Simulation summary

B2SeS (space group No. 160) / DFT-HSE06 / computed minimum direct energy gap: 4.08 eV
AgO (space group No. 180), without spin polarization / DFT-r2SCAN / D_calc: 7.93 g/cm3 / cohesive energy E_c: 2.99 eV/atom / density of states at the Fermi level: 0.46 per eV per atom; vs experiment: AgO (P21/c): density 7.4 g/cm³ (pycnometer)
CaLa2Al (space group No. 63) / DFT-r2SCAN / volume: 36.6 Å³/atom
Mn3Pt2 (space group No. 139) / DFT-PBE / net spin moment: 0.00 Bohr magnetons per atom
CoNb3S6 (space group No. 182) / DFT-r2SCAN / D_calc: 5.03 g/cm3 / energy relative to the most stable decomposition products: -13 meV/atom / cohesive energy E_c: 5.38 eV/atom / density of states at the Fermi level: 0.34 per eV per atom; vs experiment: density 5.14 g/cm³ (X-ray)
Na4CuAgAs2 (space group No. 12) / DFT-r2SCAN / volume: 21.7 Å³/atom
GdFeNi5Si4 (space group Amm2) / DFT-r2SCAN / D_calc: 7.43 g/cm3 / energy relative to the most stable decomposition products: 29 meV/atom / cohesive energy E_c: 5.20 eV/atom / density of states at the Fermi level: 0.54 per eV per atom
BaNd2CuO5 (space group P4/mbm) / DFT-r2SCAN / D_calc: 7.19 g/cm3 / energy relative to the most stable decomposition products: -25 meV/atom
CaHBr (space group No. 129) / DFT-HSE06 / computed minimum direct energy gap: 5.19 eV
KMnF4 (space group No. 2) / r2SCAN+U+rVV10 (remark: the magnetic order is undecided) / max. atomic moment: 3.24 μB / μ_0M_s: 0.58 T / energy of the lowest non-ferromagnetic order relative to the ferromagnetic state: 0.0 meV per magnetic atom; vs experiment: KMnF4 (P21/c): ordered moment 3.06 μB (for Mn, low temperature, neutron diffraction)
Ir3Zn (space group No. 221) / DFT-PBE / formation enthalpy: 0.08 eV/atom
TlInS2 (space group No. 140) / r2SCAN+rVV10 / D_calc: 6.32 g/cm3 / energy relative to the most stable decomposition products: 493 meV/atom / cohesive energy E_c: 3.01 eV/atom / density of states at the Fermi level: 0.05 per eV per atom
Sc3Mg3NiSi2 (space group No. 189) / DFT-r2SCAN / net spin moment: 0.00 Bohr magnetons per atom
NaYSe2 (space group R-3m) / r2SCAN+rVV10 / D_calc: 4.45 g/cm3 / energy relative to the most stable decomposition products: -155 meV/atom / cohesive energy E_c: 4.71 eV/atom
La9Mn2I8 (space group P-3m1) / DFT-r2SCAN / max. atomic moment: 3.04 μB / μ_0M_s: 0.00 T / modulus of the electron spin polarization P(E_F): 0.0 %
spinel ZnSc2Se4 / DD-r2SCANH with spin-orbit coupling / computed energy gap: 0.97 eV; vs experiment: band gap 1.35 eV (powder, diffuse reflectance)